{"formula": "CTe2 (carbon ditelluride)", "sg": "Cmce", "case": "pressure: 1.5 GPa", "xc": "HSE06+D3(BJ)", "DOS near E_F (about ±0.2 eV) [states/eV per atom]": 0.070}
{"formula": "Y2Ga4ScAlN8", "sg": "Amm2", "case": "-3% [001] uniaxial strain, lateral dimensions fixed", "xc": "HLE16", "median of the energy distribution of optical transitions [eV]": 6.742}
{"formula": "Ba2PtNiO6", "sg": "Fm-3m", "xc": "MACE-MPA-0 (machine-learned potential)", "VRH shear modulus G [GPa]": 56.65, "Young's modulus (Voigt–Reuss–Hill average) [GPa]": 145.8, "ν_VRH": 0.286, "longitudinal wave velocity of the polycrystalline aggregate [km/s]": 5.004, "transverse sound velocity v_t of the polycrystalline aggregate [km/s]": 2.738, "Debye temperature derived from elastic moduli [K]": 379.7}
{"formula": "NiPd5Si3", "sg": "I-4m2", "xc": "HSE06", "cell volume per atom [Å3/atom]": 14.7}
{"formula": "C8H7BrO2Ru", "sg": "P-1", "xc": "GW (G0W0 from r²SCAN)", "calculated lowest direct bandgap [eV]": 4.924}
{"formula": "rutile molybdenum(IV) oxide", "sg": "P42/mnm", "xc": "r²SCAN", "lattice constant a [angstrom]": 4.638, "lattice parameter c [angstrom]": 3.195, "density ρ [g/cm3]": 6.181, "average distance from each atom to its closest neighbor [angstrom]": 2.000, "observed": "a = 4.847, c = 2.814 Å (diffraction); MoO2 (distorted rutile, P21/c): density = 6.47 g/cm³"}
{"formula": "Fe2Pt2Ni5", "sg": "C2/m", "xc": "r²SCAN-L", "remark": "doubtful: it includes the strain energy of another functional's geometry", "formation enthalpy [eV/atom]": -0.04}
{"formula": "MgZnSiAl2", "sg": "I4mm", "xc": "HSE06", "DOS near E_F (about ±0.2 eV) [states/eV per atom]": 0.267}
{"formula": "Ca3NiVO6", "sg": "R-3c", "xc": "r²SCAN", "magnetization M [μB per atom]": 0.27}
{"formula": "LaScAl2O6", "sg": "P-3m1", "xc": "SCAN", "calculated lowest direct bandgap [eV]": 4.249}
{"formula": "PdPtB", "sg": "P2/m", "xc": "PBEsol", "DOS near E_F (about ±0.2 eV) [states/eV per atom]": 0.267}
{"formula": "Ru6Pd5Ni", "sg": "Immm", "xc": "r²SCAN+rVV10", "remark": "doubtful: it includes the strain energy of another functional's geometry", "formation enthalpy [eV/atom]": 0.29}
{"formula": "Sb2MoO6", "sg": "Aea2", "xc": "PBEsol", "remark": "doubtful", "hole eff. mass (directional harmonic avg.) [m0]": 3.359}
{"formula": "RbAlHf2O6", "sg": "P4/mmm", "xc": "r²SCAN", "cell volume per atom [Å3/atom]": 14.2}
{"formula": "InAsS3Se", "sg": "P1", "xc": "HSE06", "calculated lowest direct bandgap [eV]": 3.164, "VRH shear modulus G [GPa]": 10.26, "Young's modulus (Voigt–Reuss–Hill average) [GPa]": 25.44, "ν_VRH": 0.240, "longitudinal wave velocity of the polycrystalline aggregate [km/s]": 2.871, "transverse sound velocity v_t of the polycrystalline aggregate [km/s]": 1.680}
{"formula": "Ti8AsP3Sb4", "sg": "I4/mmm", "xc": "MACE-MPA-0 (machine-learned potential)", "cell volume per atom [Å3/atom]": 18.8}
{"formula": "Ag3TiF7", "sg": "R3m", "xc": "PBEsol", "formation enthalpy [eV/atom]": -2.00}
{"formula": "SnGeSe", "sg": "P4/nmm", "xc": "PET-MAD-S 1.6 (machine-learned potential)", "formation enthalpy [eV/atom]": 0.11}
{"formula": "Ti7Te", "sg": "Fm-3m", "case": "at 12 GPa", "xc": "PBEsol+DMFT", "largest persistent d-electron local moment in the paramagnet [μB]": 0.287, "maximum short-time (τ = 0) d-shell moment [μB]": 1.686, "m*/m_band": 1.209}
{"formula": "Ir2CuZn5", "sg": "I4/mmm", "xc": "PBEsol", "lattice constant a [angstrom]": 5.320, "lattice parameter c [angstrom]": 7.431, "density ρ [g/cm3]": 12.24, "average distance from each atom to its closest neighbor [angstrom]": 2.644}
{"formula": "Al5NPAs3", "sg": "Imm2", "xc": "PBEsol", "hole eff. mass (directional harmonic avg.) [m0]": 0.280}
{"formula": "cubic lanthanum iron oxide", "xc": "LAK", "remark": "doubtful: it includes the strain energy of another functional's geometry", "E − E(P4/mbm) [meV atom⁻¹]": 53.39}
{"formula": "Fe2Pd2Ni3", "sg": "C2/m", "xc": "PBEsol", "magnetization M [μB per atom]": 1.17}
{"formula": "Mo5V3", "sg": "Cmmm", "xc": "PBEsol", "reflectance R at λ = 589 nm [%]": 58.18, "n at 193 nm": 0.744}
{"formula": "COTe", "sg": "R3m", "xc": "HSE06+D3", "calculated band-gap energy [eV]": 3.98}
{"formula": "Hf3PtS8", "sg": "P-3m1", "xc": "vdW-DF-cx", "remark": "doubtful: it includes the strain energy of another functional's geometry", "formation enthalpy [eV/atom]": -1.56}
{"formula": "Mo2CdC", "sg": "R3m", "xc": "r²SCAN", "formation enthalpy [eV/atom]": 0.02}
{"formula": "AgGaCl4 (silver tetrachlorogallate)", "sg": "P-1", "xc": "SevenNet-0+D3(BJ) (machine-learned potential)", "cell volume per atom [Å3/atom]": 26.7}
{"formula": "SrAuAs", "sg": "P-6m2", "case": "at 1 GPa", "xc": "PET-MAD-S 1.6 (machine-learned potential)", "cell volume per atom [Å3/atom]": 24.4}
{"formula": "Zr3IrPdIn3", "sg": "P-6", "xc": "PBEsol+DMFT", "calculated band-gap energy [eV]": 0.00}
{"formula": "MgHfPtZn", "sg": "P42/mmc", "case": "ε_biax = +3.6% in the (001) plane", "xc": "r²SCAN+rVV10", "cell volume per atom [Å3/atom]": 17.2}
{"formula": "Ta2Sn3Te10", "sg": "P-3m1", "xc": "LAK", "remark": "doubtful: it includes the strain energy of another functional's geometry", "formation enthalpy [eV/atom]": -0.06}